DFT results

crystal  symmetry  system  method  remark  result  experimental value
CaSi2O5  P-1  V substituting for Si (site 5 of 5), 1 in 8  hybrid DFT (HSE06)  -  calculated widest gap near the Fermi level 3.107 eV; calculated gap between filled and empty levels 3.107 eV; net spin moment of the cell 1 μB; largest spin moment on one atom 0.777 μB  -
Ni9Zn2Sb  P4/mmm  neutral Sb vacancy, 48-atom cell, from the pure elements  MACE-MPA-0 (machine-learned potential)  -  defect formation energy 2.61 eV  -
ScIn3AlN5  Imm2  (100) surface plane, 6.9 Å film  HSE03  -  calculated band gap 1.22 eV  -
L12 PtNi3  Pm-3m  Rh substituting for Ni, 1 in 24  BEEF-vdW  doubtful: it includes the strain energy of another functional's geometry  substitution energy 0.17 eV  -
MoSi2-type Au2Al  I4/mmm  In substituting for Al, 1 in 9  hybrid DFT (HSE06)  -  density of states within about 0.4 eV of the Fermi level 0.208 states/eV per atom  -
Hf3N  R-3c  (11-20) surface plane, 11.0 Å film  hybrid DFT (HSE06)  -  calculated band gap 0.00 eV  -
PtAg3  -  film, in (010) orientation,, about 8 Å thick ({110} on the underlying cubic axes), with Au for the outermost Ag  hybrid DFT (HSE06)  -  work function 5.02 eV  -
Ti2NbC  C2/m  (110) surface, 10.3 Å film  r2SCAN+rVV10  -  calculated band gap 0.00 eV  -
Ni5Ge  Cmme  (110) surface, 4.0 Å film  hybrid DFT (HSE06)  -  density of states within about 0.2 eV of the Fermi level 0.243 states/eV per atom; spin polarisation near the Fermi level 23.81 %; largest spin moment on one atom 0.960 μB  -
CrMnAl  I4mm  Fe substituting for Cr, 1 in 9  MGGAC  -  density of states within about 0.4 eV of the Fermi level 0.669 states/eV per atom  -
GaAl4AsSb4  R3m  (11-20) surface plane, 6.4 Å film  HISS  -  ionization potential 5.57 eV  -
CaPdZn11  P-1  Al substituting for Zn (next to 1 Ca, 1 Pd and 12 Zn), 1 in 22  DFT (r2SCAN)  -  lattice constant a 5.126 Å; lattice constant b 6.711 Å; lattice constant c 6.817 Å; mean distance from the doped site to its 14 nearest neighbours 2.898 Å; change in volume per atom 0.183 %  -
CuAlGe  F-43m  -  TM  -  density of states within about 0.2 eV of the Fermi level 0.264 states/eV per atom; mean Fermi velocity 9.594 10⁵ m/s  -
Rb2CaZn2Se4  C2/m  -  BEEF-vdW  -  mean electron mass 0.23 electron masses  -
Ag2Sn  I4/mmm  (100) surface plane, 9.1 Å film  PBEsol+D3  -  work function 4.18 eV  -
Sr2Ni2Sn2N  C2/m  (010) surface plane, 8.3 Å film  DFT-PBEsol  -  work function 3.71 eV  -
K2LiGaAs2  Cmce  (110) surface plane, 9.6 Å film  HISS  -  calculated band gap 1.76 eV  -
Zr3Co8In  P3m1  -  DFT (r2SCAN)  -  density of states within about 0.4 eV of the Fermi level 0.979 states/eV per atom; spin polarisation near the Fermi level -43.19 %; largest spin moment on one atom 1.731 μB  -
tungsten diarsenide (WAs2)  C2/m  Ta_W, 8.33% Ta  r2SCAN+rVV10  -  density of states within about 0.4 eV of the Fermi level 0.388 states/eV per atom  -
BaLa5Sb6  C2/m  Zr_La (site 3 of 3), 1 in 15  r2SCAN+SOC  doubtful: it includes the strain energy of another functional's geometry  substitution energy 1.40 eV  -
Hf2PdNi3Al2  P3m1  (11-20) surface, 10.2 Å film  hybrid DFT (HSE06)  -  calculated band gap 0.00 eV  -
Ru2Rh3Pt2  C2/m  -  vdW-DF-cx  -  volume 13.9 Å³ per atom  -
Cs2AgCl  Cmcm  (001) surface plane, 4.9 Å film  hybrid DFT (HSE06)  -  calculated band gap 0.81 eV  -
wurtzite indium arsenide  -  Ga_In, 1 in 18  B3LYP  -  calculated widest gap near the Fermi level 0.324 eV; calculated gap between filled and empty levels 0.324 eV  InAs (wurtzite, P63mc): band gap = 0.44 eV (nanostructure, 300 K, polarized photocurrent spectroscopy)